Calculated properties

[r2SCAN] ZrTi4N4 (space group #87): magnetic moment per atom = 0.00 Bohr magnetons per atom
[r2SCAN] cubic BaSnO3 (space group #221): average volume per atom = 14.1 A^3/atom; vs observed: volume = 13.87 Å³/atom (diffraction)
[HSE06, on the structure from r²SCAN, of the electrons alone, at long wavelengths] Gd2O3 (space group #12): refraction index = 2.022, birefringence Δn = 0.053; vs observed: Gd2O3 (cubic, Ia-3): refractive index = 1.96 (single crystal, at 589 nm, 298 K)
[r²SCAN+rVV10] ordered Rb2Mg1.5Hg1.5Te4 (space group #23): theoretical direct gap E_g^dir = 1.69 eV